formula & space group & system & experiment & functional & remark & result \\
\hline
As4S5 & P21 & - & - & r2SCAN+rVV10 & - & shear modulus of elasticity 7 GPa; modulus of elasticity in tension 16 GPa \\
trigonal Fe$_3$GaSi$_2$ & #164 & double counting: fixed, bands: r2scan, kelvin: 600, wavelength: 5000 & - & r2SCAN+DMFT at 600 K with a fixed double counting, paramagnetic, from the conductivity under 0.5 eV & - & effective plasma frequency ω$_p$ from the DMFT optical spectral weight below 0.5 eV 4.35 eV \\
tetragonal BeAl$_2$SiN$_4$ & #121 & - & - & hybrid DFT (HSE06) & - & magnetization M 0.00 μB per atom \\
orthorhombic Y$_4$O$_4$S$_3$ (1 0 0) surface & #38 & - & - & r2SCAN+rVV10 & - & γ$_{surf}$ 1.26 J/m^2 \\
tetragonal Li$_2$SnGeS$_4$ & #121 & carriers: holes & - & hybrid DFT (HSE06) & - & HSE06 hole effective mass along the lightest direction 0.45 m₀; HSE06 hole effective mass along the heaviest direction 1.00 m₀; assured hole DOS mass m$_{dh}$ calculated with the HSE06 hybrid functional 1.29 m₀; HSE06 hole complexity factor 2.5; assured p-type complexity factor at the HSE06 level 2.5; smallest HSE06 direct gap between the top two valence bands near the band edge 0.56 eV \\
Nd2CuO4-type La$_2$PdO$_4$ & - & - & - & DFT (r2SCAN) & - & formation energy per atom -2.79 eV atom⁻¹ \\
cubic Cs$_2$HgAsBr$_6$ & #225 & - & - & r2SCAN+rVV10 & - & plasma energy along the a direction 2.76 eV; plasma energy along the b direction 2.76 eV; Drude plasma frequency for E ∥ c 2.76 eV; plasma frequency maximized over polarization directions 2.76 eV \\
Ca2CoTaO6 & P21/m & - & - & r2SCAN+U & - & density ρ 5.95 g/cm3; ΔE vs. competing phases 37 meV atom⁻¹ \\
tetragonal Ti$_4$TaC$_4$ (0 0 1) surface & #87 & - & - & DFT (r2SCAN) & - & work function Φ 3.89 eV \\
hexagonal GdCo$_3$Ga$_2$ & #191 & - & - & DFT (r2SCAN) & - & density ρ 8.76 g/cm3; ΔE vs. competing phases 81 meV atom⁻¹; E$_{coh}$ 4.27 eV atom⁻¹; D(E$_F$) 0.66 per eV per atom \\
trigonal K$_2$SnP$_2$S$_6$ & #147 & - & - & hybrid DFT (HSE06) & - & calculated E$_g$ (direct) 1.44 eV; calculated band gap with SOC 1.40 eV \\
orthorhombic BiSeCl (bismuth selenochloride) & #62 & - & - & HSE06+D3 & - & average volume per atom 25.1 Å³ per atom \\
SrNb2O4 & Pbcm & - & - & DFT (r2SCAN) & - & shear modulus of elasticity 80 GPa; modulus of elasticity in tension 207 GPa \\
orthorhombic ZnTa$_2$O$_6$ (zinc tantalate) & #44 & - & ZnTa2O6 (Pbcn): band gap 4.36 eV & hybrid DFT (HSE06) & - & calculated bandgap 4.50 eV \\
cubic Hg$_3$BeTe$_4$ & #215 & - & - & r2SCAN+rVV10 & - & density ρ 7.46 g/cm3; ΔE vs. competing phases 28 meV atom⁻¹; E$_{coh}$ 2.22 eV atom⁻¹ \\
monoclinic SbPOF$_8$ & #14 & - & - & HSE06+D3 & - & calculated E$_g$ (direct) 7.72 eV; density ρ 3.18 g/cm3; ΔE vs. competing phases -5 meV atom⁻¹ \\
orthorhombic MgFeCrO$_4$ & #74 & temperature: 300, mass of: Mg, mass: 137.3 & - & Boltzmann equation in the hybrid HSE06, with Mg's mass set to 137.3 & without scattering by spins & average lattice thermal conductivity at 300 K from the Boltzmann transport equation (HSE06, mass of one element changed) 23.09 W m⁻¹ K⁻¹; lattice thermal conductivity along the most conductive direction at 300 K from the Boltzmann transport equation (HSE06, atomic mass of one element changed) 24.56 W m⁻¹ K⁻¹; smallest principal value of the HSE06 BTE lattice thermal conductivity tensor at 300 K with the mass of one element artificially altered 22.33 W m⁻¹ K⁻¹; HSE06 BTE anisotropy factor of κ$_{lat}$ (max/min over directions) at T = 300 K with the mass of one atomic species changed 1.10; isotopically pure κ$_{lat}$ at 300 K (orientational average, phonon BTE, HSE06, mass substitution on one element) 24.42 W m⁻¹ K⁻¹; κ$_L$ along a at 300 K (HSE06 BTE, one element's mass changed) 22.37 W m⁻¹ K⁻¹ \\
tetragonal AgZn$_2$GaS$_4$ & #121 & - & - & perturbation theory (r2SCAN) & - & electronic contribution to the dielectric constant as entered in AMSET 5.8 \\
MgSi16O32 & P2/m & - & - & DFT (r2SCAN) & - & formation energy per atom -2.91 eV atom⁻¹ \\
LiPb3O6 & R3 & (0001) surface & - & r2SCAN+rVV10 & - & γ$_{surf}$ 0.24 J/m^2 \\
orthorhombic Al$_5$As$_3$Se$_3$ & #25 & - & - & DFT (r2SCAN) & - & average volume per atom 24.1 Å³ per atom \\
cubic Fe$_{10}$GaB$_3$ & #225 & - & - & DFT (r2SCAN) & - & highest magnetic moment on any atom 2.57 Bohr magnetons; magnetization 1.82 T; absolute spin polarisation at the Fermi level 26 %; energy of the lowest non-ferromagnetic order relative to the ferromagnetic state 162 meV per magnetic atom \\
cubic Laves phase ZrW$_2$ & - & - & - & DFT (r2SCAN) & - & incompressibility 222 GPa \\
β-GaO(OH) & Pmn21 & - & - & AMSET without the carriers' screening of phonons (r2SCAN's bands fitted to HSE06's, with spin-orbit coupling) & - & fraction of hole scattering due to polar phonons in the pure crystal at 600 K 83 %; ratio of the maximum p-type power factor along the best axis to the worst-axis power factor at the same carrier concentration (AMSET, 600 K) 2.4; doping-optimised p-type AMSET power factor along the most favourable axis at 600 K 4.0 μW/(cm K²); σ (p = 10¹⁹ cm⁻³, 600 K, AMSET) 1 S/cm; AMSET-calculated mobility at 600 K for a hole concentration of 10¹⁹ cm⁻³ 1 cm²/Vs \\
tetragonal CsMgP & #129 & - & - & r2SCAN+rVV10 & - & average volume per atom 28.4 Å³ per atom \\
tetragonal RuIr$_3$ (1 1 0) surface & #139 & - & - & DFT (r2SCAN) & - & work function Φ 4.86 eV \\
monoclinic CaHf(AsO$_4$)$_2$ & #12 & - & - & the Bethe-Salpeter equation (on r2SCAN's bands) & - & S$_1$ exciton binding energy (BSE) 0.886 eV; ΔE$_{ST}$ 387.8 meV; lowest bright exciton oscillator strength for optimally polarised light 1.1 per nm³; total oscillator strength f$_{tot}$ of the first bright exciton 0.36 per nm³; offset above S$_1$ of the lowest singlet exciton that is not optically dark 0.000 meV; splitting between the lowest singlet and the lowest bright exciton 0.000 meV \\
orthorhombic Ca$_2$BiO$_2$(AsO$_4$) & #36 & - & - & r2SCAN+rVV10 & - & magnetization M 0.00 μB per atom \\
VSb2O5 & Pnma & - & volume 14.77 Å³/atom (diffraction) & r2SCAN+U & - & average volume per atom 15.1 Å³ per atom \\
YAgSb & F-43m & (331) surface & - & r2SCAN+rVV10 & - & γ$_{surf}$ 0.65 J/m^2 \\
orthorhombic CsPrCdTe$_3$ & #63 & - & - & Boltzmann equation in r2SCAN & - & relative coherence contribution to the lattice thermal conductivity at 300 K (BTE, r2SCAN) 10.83 %; highest-to-lowest directional ratio of lattice thermal conductivity κ$_l$ at 300 K obtained by solving the BTE with r2SCAN force constants 3.83; smallest eigenvalue of the κ$_L$ tensor at 300 K (r2SCAN-BTE) 0.27 W m⁻¹ K⁻¹; average relative linewidth ⟨Γ/ω⟩ at 300 K from the r2SCAN phonon Boltzmann equation 3.09 %; r²SCAN-calculated mean κ$_{ph}$ at 300 K 0.651 W m⁻¹ K⁻¹ \\
trigonal Sc$_2$MoO$_6$ & #150 & - & - & DFT (r2SCAN) & - & density ρ 4.47 g/cm3; ΔE vs. competing phases 34 meV atom⁻¹; E$_{coh}$ 6.49 eV atom⁻¹ \\